First-principles data

crystal; space group; case; functional; remark; result; experimental value
cubic AsMnRu2; Fm-3m; V_{Ru}[0], 32-atom supercell, referenced to the pure elements; r2SCAN; -; defect formation energy 0.0 eV; -
Hf2S4Te2V; -; N_{S} (next to 1 Hf and 2 V) in a sheet, 1 out of 12; HSE06; -; "net spin magnetic moment per cell 4 μB; maximum local spin moment 1.775 μB"; -
RbO2F2; C2/m; -; PBEsol; -; "unit-cell edge length a 6.690 Å; cell parameter along the b axis 4.400 Å; length of lattice vector c 6.941 Å; ρ 2.527 g cm⁻³; nearest-neighbor distance averaged over all atoms 1.811 Å; angle between the a and c axes of the conventional cell 90.05 deg"; -
GeSi3C; R-3m; (11-20) surface, 3.6 Å film; r2SCAN+SOC; -; E_vac − EF 4.3 eV; -
monoclinic Ru6Si5Zn; C2/m; Zn_{Si}[0] (site 2 of 3), cell size N_atoms = 24; HSE06; -; DOS within ~0.4 eV of EF 0.268 states/eV per atom; -
cubic Pd3Yb; Pm-3m; -; LDA; -; volume per atom 15 Å³/atom; volume 17.04 Å³/atom (diffraction)
cubic CZr; -; Pb_{Zr}, 1 out of 16; r2SCAN; -; DOS within ~0.4 eV of EF 0.189 states/eV per atom; -
tetragonal HfPt4Sb4Zr2; I-42m; V_{Zr}[0], 33-atom supercell, referenced to the pure elements; PBEsol; -; defect formation energy 4.2 eV; -
Zr5Al3N; P63/mcm; Ga substituting for Al, 1 in 12; r2SCAN; -; "unit-cell edge length a 8.207 Å; length of lattice vector c 5.661 Å; average bond length at the dopant site (13 nearest neighbors) 3.095 Å; relative change in mean atomic volume -0.169 %"; -
trigonal Sn2TaTi3; P-3m1; (10-10) surface plane, t_film = 12.1 Å; PBEsol; -; DOS within ~0.2 eV of EF 0.956 states/eV per atom; -
HfZr4Zn5; P4/mmm; -; optB88-vdW; doubtful: it includes the strain energy of another functional's geometry; ΔHf -0.3 eV per atom; -
V2FeIr9; P4/mmm; neutral Fe-on-V antisite, 48-atom cell; BEEF-vdW; not the ground state; "DOS within ~0.4 eV of EF 0.818 states/eV per atom; spin polarization near the Fermi level 6.56 %; net spin magnetic moment per cell 16.84 μB; maximum local spin moment 2.800 μB"; -
cubic Hf2IrMn; Fm-3m; Ni_{Ir}, 1 out of 8; r2SCAN; doubtful: it includes the strain energy of another functional's geometry; substitution energy 1.7 eV; -
monoclinic S7SeTa3W; Cm; N_{i}[0], 36-atom supercell, referenced to the pure elements; rev-vdW-DF2; doubtful: it includes the strain energy of another functional's geometry; defect formation energy 1.2 eV; -
YInSnBr6; P312; -; PBEsol; -; "elastic constant C13 11.21 GPa; elastic constant C33 14.04 GPa; elastic constant C44 6.12 GPa; νH 0.366; polycrystalline P-wave velocity 2.276 km s⁻¹; speed of sound (shear waves, polycrystal) 1.045 km s⁻¹"; -
Cr; Im-3m; (311) surface, 11.5 Å film; PBEsol; -; surface energy γ 3.9 J/m²; Cr (Im-3m): mean surface energy 2.3 J/m² (at the melting point)
tetragonal BaO3Ti; -; -; HISS+SOC; -; "computed maximum bandgap in the neighbourhood of the Fermi energy 4.113 eV; computed E_gap (HOMO-LUMO) 4.113 eV"; band gap 3.2 eV (undoped)
rhombohedral PdPt2Si4; R-3m; (10-11) surface plane, t_film = 9.9 Å; GAM; -; DOS within ~0.2 eV of EF 0.444 states/eV per atom; -
ScPd9Ag2; P4/mmm; -; r2SCAN; -; "unit-cell edge length a 3.964 Å; length of lattice vector c 11.86 Å"; -
tetragonal Pd5ScTe; P4/mmm; Br_{Te}, 1 out of 4; PBEsol; -; substitution energy 1.3 eV; -
monoclinic ordered GaTe0.25Se0.75; P21/m; Se_{Ga}[0] (site 1 of 4), cell size N_atoms = 32; r2SCAN+D3(BJ); -; "net spin magnetic moment per cell 1 μB; maximum local spin moment 0.372 μB"; -
rhombohedral BiCa2Pd3; R-3m; -; PBEsol; -; "DOS within ~0.4 eV of EF 0.455 states/eV per atom; GH 33.57 GPa; modulus of elasticity (Hill average) 89.35 GPa; elastic constant C11 140.4 GPa; elastic constant C12 51.59 GPa; elastic constant C13 64.85 GPa"; -
Pd3Au4; Immm; (010) surface, 7.9 Å film; MS0; -; E_vac − EF 5.2 eV; -
tetragonal Cu8Pd; I4/mmm; -; N12; -; ΔHf -0.1 eV per atom; -